Computed values

r2SCAN+rVV10 predicts that Cs2GeI4Cl2 (I4/mmm) has an E_f of -1.17 eV per atom. r2SCAN predicts that orthorhombic ReFeAl4 (No. 22) has an E_f of -0.27 eV per atom. PBE gives IrPS (P213) an E_f of -0.75 eV per atom. r2SCAN predicts that rhombohedral NaBa2As (No. 166) has an E_f of -0.80 eV per atom. r2SCAN gives tetragonal RhBC2N2 (No. 115) an E_f of 0.01 eV per atom. r2SCAN gives thallium indium sulfide-III (No. 194) an E_f of -0.70 eV per atom. r2SCAN gives trigonal GdCmO3 (No. 164) an E_f of -3.59 eV per atom. r2SCAN+rVV10 gives KLi2VS4 (I-42m) an E_f of -1.28 eV per atom. r2SCAN+rVV10 gives orthorhombic diyttrium tritelluride (No. 63) (without spin polarization) an E_f of -1.63 eV per atom. r2SCAN+U gives Li8Ni19O27 (R3m) an E_f of -1.33 eV per atom. r2SCAN+U predicts that triclinic FeCrO3(PO4) (No. 1) has an E_f of -1.92 eV per atom. Experimentally, Na2S (Fm-3m) has a formation enthalpy of -364.8 kJ/mol (298 K). r2SCAN gives anticotunnite sodium monosulfide an E_f of -1.24 eV per atom. optB86b-vdW predicts that triclinic (PI4)(PO2I2) (No. 1) has an E_f of -0.47 eV per atom. r2SCAN+rVV10 predicts that RbClF4 (I4/mcm) has an E_f of -1.59 eV per atom. r2SCAN predicts that monoclinic Rb2Cr3S4 (No. 8) has an E_f of -1.08 eV per atom. r2SCAN gives hexagonal Zr3Co3Ge3H2 (No. 189) an E_f of -0.57 eV per atom. In the lab, CdSiAs2 (I-42d) shows a formation enthalpy of -74.5 kJ/mol, or -0.193 eV/atom. r2SCAN gives CdSiAs2 (P-4m2) an E_f of -0.11 eV per atom. r2SCAN predicts that trigonal BiPtTe (No. 156) has an E_f of -0.36 eV per atom. r2SCAN gives tetragonal BaCr2OS2 (No. 123) an E_f of -1.67 eV per atom. PBE gives tetragonal CsAgO (No. 139) an E_f of -0.78 eV per atom. B3LYP gives rhombohedral CuNbF6 (No. 148) an E_f of -2.92 eV per atom. r2SCAN+rVV10 predicts that tetragonal Pd2GeS4 (No. 129) has an E_f of -0.30 eV per atom. r2SCAN gives monoclinic SnRe2O6 (No. 12) an E_f of -1.67 eV per atom. HSEsol predicts that TlCaI3 (Cmcm) has an E_f of -1.35 eV per atom. r2SCAN+rVV10 predicts that CsCl-type strontium monotelluride (No. 221) has an E_f of -1.79 eV per atom. In the lab, BiSeI (Pnma) shows a formation enthalpy of -102.7 kJ/mol, or -0.3548 eV/atom (powder, 298 K, EMF of concentration cells). r2SCAN+rVV10 predicts that trigonal bismuth selenide iodide (No. 156) has an E_f of -0.48 eV per atom. r2SCAN gives tetragonal Mg2Ti2NbN5 (No. 88) (without spin polarization) an E_f of -1.51 eV per atom. optB86b-vdW predicts that monoclinic Ca2La2InI5 (No. 12) has an E_f of -1.25 eV per atom. r2SCAN+rVV10 gives monoclinic K2CoO3 (No. 12) an E_f of -1.50 eV per atom. r2SCAN+D4 predicts that Pt2C2O2Cl3 (P1) (no spin) has an E_f of -0.63 eV per atom. In experiments on NaHS (R-3m), the formation enthalpy is -237.23 kJ/mol (298 K). PBE gives monoclinic sodium sulfhydrate (No. 11) an E_f of -0.69 eV per atom. r2SCAN+rVV10 gives monoclinic CdZnCl4 (No. 7) an E_f of -1.41 eV per atom.